We ran r2SCAN+rVV10 on C12H10N2O4SZn (C2/c) and found that its formation energy is -0.31 eV per atom.

When Mn at infinite dilution in L12 Cu3Au is calculated with r2SCAN meta-GGA (remark: it replaces Cu; with a chemical potential of -0.03 eV for the replaced atom), the heat of solution ΔH_sol from the pure element is -0.20 eV.

We ran r2SCAN with HSE06 band edges on a Vac_Zn center in BiZn2VO6 (P-1) (Wyckoff 2i, x = 0.28, y = 0.91, z = 0.59, growth conditions giving the defect its lowest formation energy) (remark: further charges may be stable) and found that its formation energy in the +4 charge state with the Fermi level at the valence band maximum is 2.13 eV, its formation energy in the +2 charge state with the Fermi level at the valence band maximum is 1.65 eV, its formation energy in the +1 charge state with the Fermi level at the valence band maximum is 2.72 eV, its formation energy in the 0 charge state with the Fermi level at the valence band maximum is 4.17 eV, its formation energy in the -1 charge state with the Fermi level at the valence band maximum is 4.75 eV and its formation energy in the -2 charge state with the Fermi level at the valence band maximum is 6.07 eV.

When a V_Si center in pyrochlore-type Sc2Si2O7 is calculated with r2SCAN with HSE06 band edges (remark: further charges may be stable), the number of singly occupied orbitals in the +1 charge state is 1, the number of singly occupied orbitals in the 0 charge state is 0.00, the number of singly occupied orbitals in the -3 charge state is 1 and the number of singly occupied orbitals in the -4 charge state is 0.00.

We ran r2SCAN meta-GGA on a random solid solution of CaAl0.4Ga3.6O7 (C2/c) and found that its volume is 13.4 Å^3/atom.

We ran r2SCAN meta-GGA on the (010) surface of YbCrO3 (Pnma) (ending in O over Cr, from the bulk band edges) and found that its valence band maximum below the vacuum level is 5.27 eV.

We ran r2SCAN meta-GGA on a Cu2ZnO4(311) slab (Fd-3m) (terminated by 3 O, with O beneath, from the bulk band edges) and found that its valence band maximum below the vacuum level is 6.86 eV.

When a Zr4NbGa3(100) slab (I4/mcm) (Zr-terminated, with Ga beneath) is calculated with r2SCAN meta-GGA, the site-projected magnetic moment of the outermost Zr atoms is 0.20 μ_B.

When a Li_Zn center in tetragonal Zn2TiO4 (site 4a: 0 0.24 0) is calculated with r2SCAN with HSE06 band edges (remark: further charges may be stable), the ε(0/1−) − Ev is 0.70 eV and the Ec − ε(0/1−) is 3.46 eV.

We ran PBE0 on a Mg_Ge center in alpha-quartz GeO2 (P3121) (remark: the host may rearrange around Mg_Ge(+1); the host may rearrange around Mg_Ge(+2)) and found that its ε(2+/1+) − Ev is 1.10 eV.

We ran r2SCAN+rVV10 on KNbOBr4 (C2) and found that its layer height h from lowest to highest nucleus is 3.61 Å, its lattice strain on going from bulk to free-standing monolayer is 0.0 %, its layer-to-layer distance in the crystal is 6.30 Å and its distance of closest approach between atoms of different layers is 3.78 Å.

We ran r2SCAN meta-GGA on SrZnO2 (Pnma) and found that its theoretical energy band gap is 2.78 eV. As measured, SrZnO2 (Pnma) has a band gap of 3.95 eV (nanostructure, optical absorption edge).

We ran HSE06 hybrid DFT on the (V_O–Li_Zn) defect complex in ZnO (remark: shallow levels aren't counted) and found that its most positive stable net charge is 1 e and its min. stable charge state is -1 e.

When a rock-salt CrN(111) slab (Fm-3m) (terminated by half a layer of N, with Cr beneath, from the bulk band edges) is calculated with HSE06 hybrid DFT, the E_vac − E_CBM is 5.26 eV.

We ran r2SCAN meta-GGA on the (100) surface of CoPd2Pt (P4mm) (ending in half a plane of PdPt over CoPd) and found that its site-projected magnetic moment of the outermost Pt atoms is 0.36 μ_B, its site-projected magnetic moment of the outermost Pd atoms is 0.34 μ_B and its site-projected magnetic moment of the outermost Co atoms is 2.28 μ_B.

We ran HSE06 hybrid DFT on the (100) surface of SrCl2·2H2O (C2/c) (ending in H over Cl, from the bulk band edges) and found that its E_vac − E_CBM is 0.74 eV.